First-principles data

We ran DFT-r2SCAN on Sn substituting for Si in TiGeSi (F222) (1 in 12) and found that its a-axis lattice constant is 4.938 Å, its unit-cell edge length b is 8.488 Å, its unit cell dimension c is 8.694 Å, its average bond length at the dopant site (10 nearest neighbors) is 2.823 Å and its relative change in volume per atom is 2.010 %.

When Ta2NbIr (No. 225) is calculated with DFT-r2SCAN, the a-axis lattice constant is 6.442 Å.

When VPBr (No. 156) is calculated with PBE+D3(BJ), the a-axis lattice constant is 3.359 Å, the unit cell dimension c is 5.775 Å, the volumetric mass density is 4.761 g/cc, the mean nearest-neighbour (NN) spacing is 2.427 Å and the mean layer spacing is 5.775 Å.

When the Ca_Na defect (11-fold site) in hexagonal Na3Sb (No. 194) (site fraction 1/18) is calculated with DFT-PBE, the a-axis lattice constant is 5.385 Å, the unit cell dimension c is 9.668 Å, the average bond length at the dopant site (11 nearest neighbors) is 3.467 Å and the relative change in volume per atom is 2.111 %.

When the Zr_V defect (next to 4 Cr and 4 V) in V3Cr (No. 225) (site fraction 1/24) is calculated with DFT-r2SCAN, the a-axis lattice constant is 5.916 Å, the average bond length at the dopant site (8 nearest neighbors) is 2.655 Å and the relative change in volume per atom is 2.031 %.

When the Fe_Ni defect in normal spinel NiAl2O4 (site fraction 1/4) is calculated with DFT-PBEsol, the a-axis lattice constant is 8.084 Å, the average bond length at the dopant site (4 nearest neighbors) is 1.925 Å and the relative change in volume per atom is 0.554 %.

We ran DFT-r2SCAN on Ta3Nb2N5 (Amm2) and found that its a-axis lattice constant is 2.881 Å, its unit-cell edge length b is 2.943 Å and its unit cell dimension c is 25.50 Å.

When GaB5As6 (No. 8) is calculated with DFT-PBE, the a-axis lattice constant is 13.12 Å, the unit-cell edge length b is 3.480 Å and the unit cell dimension c is 8.380 Å.

Experimentally, H4SnN2F2 (C2/m) has a = 10.702, c = 5.05 Å (powder diffraction, on the paper's own axes). We ran rev-vdW-DF2 on H4SnN2F2 (No. 12) and found that its a-axis lattice constant is 10.72 Å, its unit-cell edge length b is 3.290 Å and its unit cell dimension c is 5.025 Å.

When Li2TaNbO6 (R3) is calculated with DFT-PBEsol, the a-axis lattice constant is 5.134 Å and the unit cell dimension c is 13.79 Å.

When the Sn_Nb defect (14-fold site) in TiNb2Mo4 (No. 8) (site fraction 1/8) is calculated with DFT-PBEsol, the a-axis lattice constant is 4.545 Å, the unit-cell edge length b is 3.164 Å, the unit cell dimension c is 15.82 Å, the average bond length at the dopant site (14 nearest neighbors) is 2.994 Å and the relative change in volume per atom is 0.707 %.

We ran DFT-r2SCAN on ordered Sn0.25Si0.75 (No. 5) and found that its a-axis lattice constant is 9.749 Å, its unit-cell edge length b is 7.006 Å and its unit cell dimension c is 6.933 Å.

We ran DFT-r2SCAN on N substituting for O (site 2 of 3) in MnAlO3 (P-1) (1 in 18) and found that its a-axis lattice constant is 4.792 Å, its unit-cell edge length b is 4.900 Å, its unit cell dimension c is 5.178 Å, its average bond length at the dopant site (3 nearest neighbors) is 1.904 Å and its relative change in volume per atom is -0.848 %.

When Au3CuSn4 (C2/m) is calculated with DFT-PBEsol, the a-axis lattice constant is 13.05 Å, the unit-cell edge length b is 4.311 Å, the unit cell dimension c is 7.397 Å, the volumetric mass density is 10.93 g/cc, the mean nearest-neighbour (NN) spacing is 2.711 Å and the ∠(a, c) of the conventional cell is 124.4 deg.

We ran DFT-PBE on the Sn_As defect (site 2 of 3) in ordered InP0.25As0.75 (No. 35) (8.33% Sn-doped) and found that its a-axis lattice constant is 8.689 Å, its unit-cell edge length b is 17.44 Å, its unit cell dimension c is 6.171 Å, its average bond length at the dopant site (4 nearest neighbors) is 2.793 Å and its relative change in volume per atom is 1.486 %.

Measurements on CuGaS2 (I-42d) find a = 5.36, c = 10.49 Å (tetragonal) and a density of 4.35 g/cm³ (chalcopyrite). When gallite (CuGaS2) is calculated with DFT-PBE, the a-axis lattice constant is 5.395 Å, the unit cell dimension c is 10.69 Å, the volumetric mass density is 4.213 g/cc, the mean nearest-neighbour (NN) spacing is 2.324 Å and the separation of the closest pair of atoms is 2.319 Å.